First-principles data

crystal	space group	theory	remark	result	lab value
SrCuTeO6	P312	hybrid DFT (HSE06)	-	calculated Eg^dir 1.75 eV; calculated energy gap including spin-orbit interaction 1.64 eV	-
KSr2NpBr8	P2/m	r2SCAN+U	-	calculated Eg^dir 2.83 eV; calculated energy gap including spin-orbit interaction 2.68 eV	-
manganese metastannate	No. 167	hybrid DFT (HSE06)	-	calculated Eg^dir 2.51 eV; calculated energy gap including spin-orbit interaction 2.50 eV	-
Tl2ZnGeS4	No. 121	hybrid DFT (HSE06)	-	calculated Eg^dir 1.24 eV; calculated energy gap including spin-orbit interaction 1.03 eV; calculated minimum vertical band gap in the presence of SOC 1.03 eV	-
K3Na5Cl8	No. 166	hybrid DFT (HSE06)	-	calculated Eg^dir 6.45 eV; calculated energy gap including spin-orbit interaction 6.42 eV	-
C16H19BrN2O	No. 2	r2SCAN+rVV10	-	calculated Eg^dir 3.51 eV	-
BaSiP2	No. 15	hybrid DFT (HSE06)	-	calculated Eg^dir 1.45 eV; calculated energy gap including spin-orbit interaction 1.43 eV	-
RbTmMo2O8	No. 15	hybrid DFT (HSE06)	4f levels left out	calculated Eg^dir 4.57 eV	-
BiGaO3	P4mm	hybrid DFT (HSE06)	-	calculated Eg^dir 3.81 eV; calculated energy gap including spin-orbit interaction 2.64 eV; calculated minimum vertical band gap in the presence of SOC 3.43 eV	-
MnSnBr4	C2/m	hybrid DFT (HSE06)	-	calculated Eg^dir 3.04 eV; calculated energy gap including spin-orbit interaction 2.98 eV	-
MnTe2S6	No. 12	hybrid DFT (HSE06)	-	calculated Eg^dir 0.48 eV; calculated energy gap including spin-orbit interaction 0.24 eV	-
KVO2(IO3)2	No. 14	hybrid DFT (HSE06)	-	calculated Eg^dir 4.23 eV; calculated energy gap including spin-orbit interaction 4.18 eV; calculated minimum vertical band gap in the presence of SOC 4.22 eV	-
C16H32N8O4PtS4	No. 2	hybrid DFT (HSE06)	-	calculated Eg^dir 3.59 eV; calculated energy gap including spin-orbit interaction 3.62 eV; calculated minimum vertical band gap in the presence of SOC 3.62 eV	-
CsSnI2Br perovskite	P4/mmm	hybrid DFT (HSE06)	-	calculated Eg^dir 0.47 eV; calculated energy gap including spin-orbit interaction 0.13 eV; calculated minimum vertical band gap in the presence of SOC 0.13 eV	CsSnI2Br (alloy, Pm-3m): band gap 1.37 eV (film, optical absorption onset); CsSnI2Br (phase not stated): optical gap 1.37 eV (Tauc plot)
LaMnInS3	No. 11	hybrid DFT (HSE06)	-	calculated Eg^dir 2.55 eV	-
KCd2AlF8	P2/m	hybrid DFT (HSE06)	-	calculated Eg^dir 5.71 eV; calculated energy gap including spin-orbit interaction 5.70 eV	-
Rb2(N3)Br	No. 127	hybrid DFT (HSE06)	-	calculated Eg^dir 5.23 eV; calculated energy gap including spin-orbit interaction 5.23 eV	-
C26H20N2O8	P-1	hybrid DFT (HSE06)	-	calculated Eg^dir 3.71 eV; calculated energy gap including spin-orbit interaction 3.69 eV	-
NaGaSiF6	No. 149	DFT (r2SCAN)	-	calculated Eg^dir 5.49 eV	-
Fe2(SeO3)3·H2O	P21/c	hybrid DFT (HSE06)	-	calculated Eg^dir 3.60 eV	-
Rh2Sn3S3	No. 148	DFT (r2SCAN)	-	calculated Eg^dir 0.72 eV; calculated energy gap including spin-orbit interaction 0.68 eV	-
Cs2KSb2	No. 15	hybrid DFT (HSE06)	-	calculated Eg^dir 0.41 eV	-
Rb2CdNp2Se6	C2/m	r2SCAN+rVV10	-	calculated Eg^dir 0.92 eV; calculated energy gap including spin-orbit interaction 0.86 eV	-
V2OF7	No. 8	hybrid DFT (HSE06)	-	calculated Eg^dir 3.58 eV	-